{"formula": "Li4ZnO3", "sg": "Pmn2_1, no. 31", "xc": "r²SCAN+rVV10", "average volume per atom [Å³ per atom]": 9.0}
{"formula": "BaCaCuGa", "sg": "Amm2, no. 38", "xc": "r²SCAN", "average volume per atom [Å³ per atom]": 30.4}
{"formula": "Na2CuSn14As2", "sg": "F-43m, no. 216", "xc": "r²SCAN", "net spin moment [μ_B/atom]": 0.00}
{"formula": "RbLiHfTe3", "sg": "Pnma, no. 62", "xc": "r²SCAN", "static relative permittivity": 17.4}
{"formula": "Rb2PbF6", "sg": "P6_3mc, no. 186", "xc": "r²SCAN", "remark": "without LO-TO splitting", "maximum zone-center phonon frequency (no LO-TO splitting) [cm^-1]": 510}
{"formula": "PaPtP", "sg": "Cc, no. 9", "xc": "r²SCAN", "density [g/cc]": 13.23, "cohesive energy [eV atom⁻¹]": 6.34}
{"formula": "CeYbN2", "sg": "R-3m", "xc": "r²SCAN", "maximum local magnetic moment [μ_B]": 0.52, "magnetic polarization J [T]": 0.02, "absolute spin polarisation at the Fermi level [%]": 89, "energy of the lowest non-ferromagnetic order relative to the ferromagnetic state [meV per magnetic atom]": -15}
{"formula": "NaN3", "sg": "R-3m, no. 166", "xc": "r²SCAN", "remark": "without LO-TO splitting", "maximum zone-center phonon frequency (no LO-TO splitting) [cm^-1]": 2195}
{"formula": "double perovskite Ba2ScNbO6", "sg": "Fm-3m, no. 225", "xc": "r²SCAN", "ion-clamped dielectric constant": 4.76, "lowest optical phonon frequency at Γ [cm^-1]": 109, "maximum phonon frequency ω_max at Γ (with NAC) [cm^-1]": 794, "mean polar phonon frequency [cm^-1]": 167}
{"formula": "cubic Laves phase LaAl2", "xc": "r²SCAN", "logarithmic moment ω_log of the Eliashberg spectral function at the r2SCAN level [meV]": 15.5, "r2SCAN London penetration depth λ_L in the clean limit [nm]": 67, "ξ_0 (clean limit, r2SCAN) [nm]": 120, "Fermi-surface variation of the superconducting energy gap Δ calculated with r2SCAN [%]": 21, "r2SCAN product λ⟨ω²⟩ of EPC constant and mean square phonon frequency [meV²]": 239}
{"formula": "GeO2", "sg": "Pa-3, no. 205", "measured": "GeO2 (rutile-type, P42/mnm): highest zone-centre phonon = 873 cm⁻¹ (300 K, micro-Raman spectroscopy)", "xc": "r²SCAN", "remark": "without LO-TO splitting", "maximum zone-center phonon frequency (no LO-TO splitting) [cm^-1]": 715}
{"formula": "L12 TiAl3", "sg": "Pm-3m", "xc": "r²SCAN", "electrical resistivity due to phonon scattering at 300 K in the direction of highest conductivity, calculated with r²SCAN [micro-ohm cm]": 10.83, "r2SCAN electrical resistivity anisotropy ratio (max/min)": 1, "electron-phonon resistivity at 77 K in the Ziman approximation [micro-ohm cm]": 0.86, "r2SCAN phonon-limited TCR at 300 K [% per K]": 0.41, "Drude mean free time of electrons at 300 K from the r2SCAN functional [fs]": 12.5, "unscreened plasma frequency ω_p from the r²SCAN functional [eV]": 6.02}
{"formula": "BaAl2F8", "sg": "C2/m, no. 12", "xc": "r²SCAN", "density [g/cc]": 3.77, "decomposition energy ΔE_d (compound minus competing phases) [meV per atom]": 19, "cohesive energy [eV atom⁻¹]": 5.46}
{"formula": "Li2CaGeO4", "sg": "I-42m, no. 121", "measured": "volume = 10.89 Å³/atom (diffraction)", "xc": "r²SCAN", "average volume per atom [Å³ per atom]": 10.8}
{"formula": "LiBF4", "sg": "Cmcm", "xc": "r²SCAN", "static relative permittivity": 5.7}
{"formula": "TmTl7", "sg": "Fm-3m, no. 225", "case": "temperature: 800", "xc": "PET-OMat, by classical dynamics at 300 K", "linear thermal expansion coefficient at 300 K from molecular dynamics with a universal interatomic potential [ppm/°C]": 40.3}
{"formula": "NaCl-type ThS", "xc": "GGA-PBEsol", "ratio of the resistivity along the least conductive direction to that along the most conductive": 1.00, "e-ph-limited resistivity at 300 K, minimised over current direction [micro-ohm cm]": 6.95, "resistivity of a square wire of width 8 nm at 300 K [micro-ohm cm]": 16.3}
{"formula": "Ta3TeSe5", "sg": "Cm", "xc": "r²SCAN+rVV10", "net spin moment [μ_B/atom]": 0.00}
{"formula": "TlCuTe", "sg": "P2_13, no. 198", "xc": "r²SCAN+rVV10", "density [g/cc]": 8.07, "cohesive energy [eV atom⁻¹]": 3.14}
{"formula": "RaB2S4", "sg": "I4, no. 79", "case": "temperature: 300", "xc": "r²SCAN+rVV10", "proportion of heat-carrying phonon scattering due to four-phonon interactions in an r2SCAN BTE calculation at 300 K [%]": 9, "MFP below which phonons contribute 50% of κ_lat at 300 K (r²SCAN, BTE) [nm]": 14.3}
{"formula": "Zr(SCN)2S", "sg": "P1, no. 1", "xc": "r²SCAN+rVV10", "decomposition energy ΔE_d (compound minus competing phases) [meV per atom]": 349}
{"formula": "CsPbClF2", "sg": "I4mm, no. 107", "xc": "r²SCAN+rVV10", "ΔE_f [eV atom⁻¹]": -2.46}
{"formula": "Rh2Te3", "sg": "P-31m, no. 162", "xc": "r²SCAN", "decomposition energy ΔE_d (compound minus competing phases) [meV per atom]": 28, "DOS(E_F) [per eV per atom]": 0.72}
{"formula": "KSn2Br5", "sg": "I4/mcm", "xc": "r²SCAN", "lightest principal electron mass [m₀]": 0.30, "conduction-band density of states effective mass [m₀]": 1.23, "vertical energy gap from the conduction band edge to the next band up [eV]": 0.34, "minimum energy separation to the next conduction band for states near the CBM [eV]": 0.32, "hole effective mass in the lightest direction [m₀]": 2.04, "effective hole mass m_h* along the direction of largest mass [m₀]": 2.08}
{"formula": "InGa3Se6", "sg": "P1, no. 1", "case": "gap: HSE06, wavelength: 1550, thickness: 500", "xc": "an independent-particle absorption spectrum (r²SCAN, shifted to HSE06's gap)", "computed optical absorption edge minus bandgap [eV]": 0.15, "n at 1550 nm": 2.64, "birefringence Δn at 1550 nm": 0.027}
{"formula": "YZrN2", "sg": "R-3m, no. 166", "xc": "r²SCAN", "average volume per atom [Å³ per atom]": 13.2}
{"formula": "(NOF2)(BF4)", "sg": "Cm, no. 8", "xc": "BSE on r²SCAN", "N K-edge linear dichroism [Mb]": 22.195, "E_CBM − E_peak for the first N K-edge XANES peak (BSE) [eV]": 7.4}
{"formula": "K2Cu2Sn3Se8", "sg": "C2/m, no. 12", "case": "temperature: 300", "xc": "Boltzmann equation in PET-MAD, on a structure that the potential relaxed and DFT didn't", "wave-like tunneling fraction of κ_L at 300 K from the Boltzmann transport equation with a machine learning potential [%]": 12, "four-phonon scattering fraction for heat-carrying phonons at 300 K (BTE, MLIP) [%]": 6, "MLIP-BTE mean free path Λ_50 at 50% thermal conductivity accumulation at 300 K [nm]": 21.6}
{"formula": "LiIn4F5", "sg": "I4/m, no. 87", "xc": "r²SCAN", "remark": "without LO-TO splitting", "maximum zone-center phonon frequency (no LO-TO splitting) [cm^-1]": 367}
{"formula": "YPd2In", "sg": "Fm-3m, no. 225", "xc": "r²SCAN, for the best-conducting or the mean polarisation", "energy of the lowest-lying plasmon mode for the most conducting or the mean polarization [eV]": 12.04}
{"formula": "CsZn4P3", "sg": "P4/mmm, no. 123", "xc": "r²SCAN", "density [g/cc]": 4.72, "decomposition energy ΔE_d (compound minus competing phases) [meV per atom]": -46, "cohesive energy [eV atom⁻¹]": 2.51}
{"formula": "PrPdSb2", "sg": "P4/nmm", "xc": "r²SCAN+rVV10, harmonic", "maximum phonon energy ħω_max (r²SCAN) [cm^-1]": 176, "frequency of the leading phonon instability in r²SCAN (negative, 0 if no mode is unstable) [cm^-1]": 0, "lowest zone-centre optical mode frequency calculated with r2SCAN (negative if imaginary) [cm^-1]": 42, "centroid of the Sb-projected phonon DOS calculated with r2SCAN [cm^-1]": 109, "single-axis r.m.s. atomic displacement √⟨u²⟩ of Sb at T = 0 K (r2SCAN meta-GGA) [Å]": 0.039, "mean force constant of Sb (r2SCAN) [N/m]": 97}